* LaTiSc2O6 (I-42m, #121): PBE formation energy -3.08 eV/atom
* PbHg6Te7 (R3m): MACE-MPA-0 (machine-learned potential) formation energy -0.19 eV/atom
* argutite (GeO2): PBE formation energy -1.59 eV/atom [experimental value: formation enthalpy = -580.1 kJ/mol (298.15 K)]
* BaO2 (Cmmm, #65): PBEsol formation energy -1.84 eV/atom [experimental value: BaO2 (I4/mmm): formation enthalpy = -634.3 kJ/mol (single crystal, 298 K)]
* GaAlAsSb (Pmm2, #25): WC (remark: doubtful: it includes the strain energy of another functional's geometry) formation energy -0.22 eV/atom
* Lu3PbS4 (Pm-3m, #221): PBE formation energy -1.35 eV/atom
* PbZnS2 (P-6m2, #187): rev-vdW-DF2 formation energy -0.49 eV/atom
* Mo2PtAg (Pmm2, #25): vdW-DF-cx (remark: doubtful: it includes the strain energy of another functional's geometry) formation energy 0.11 eV/atom
* Zn6GaSb (P-6m2, #187): PET-OMAD-S (machine-learned potential) formation energy 0.12 eV/atom
* WTaS2Te2 (Pm, #6): r2SCAN+rVV10 (remark: doubtful: it includes the strain energy of another functional's geometry) formation energy -0.60 eV/atom
* Ba2TiNbO6 (P4/mmm, #123): MACE-MPA-0 (machine-learned potential) formation energy -3.08 eV/atom
* ordered Hf0.5Ti0.5Se2 (P21/m, #11): LDA (remark: doubtful: it includes the strain energy of another functional's geometry) formation energy -1.13 eV/atom
* CuSnO2 (P4mm, #99): LDA (remark: doubtful: it includes the strain energy of another functional's geometry) formation energy -1.02 eV/atom
* PdNi3Si4 (Amm2, #38): PBEsol formation energy -0.54 eV/atom
* cubic GeTiO3: SevenNet-0 (machine-learned potential) formation energy -1.97 eV/atom
* TaSiC2 (P3m1, #156): PBE+SOC (remark: doubtful: it includes the strain energy of another functional's geometry) formation energy 0.02 eV/atom
* Cu6InSn (P4/mmm): r2SCAN formation energy 0.04 eV/atom
* Ir2Pt3PdSi3 (Amm2, #38): AM05 (remark: doubtful: it includes the strain energy of another functional's geometry) formation energy -0.54 eV/atom
* SnPbSSe (R3m, #160): PBEsol formation energy -0.49 eV/atom
* TlAlAs2 (P4/mmm, #123): PBEsol formation energy 0.05 eV/atom
* orthorhombic CrVO4 (Cmcm, #63): r2SCAN (remark: not the ground state) formation energy -2.50 eV/atom
* TiPtSi (Pnma, #62): PET-OMAD-S (machine-learned potential) formation energy -1.07 eV/atom
* Pd2Au3In2Ge3 (P2/m, #10): PET-OMat-S (machine-learned potential) formation energy -0.14 eV/atom
* GeSi4C4Sn (Imm2): PBE formation energy 0.09 eV/atom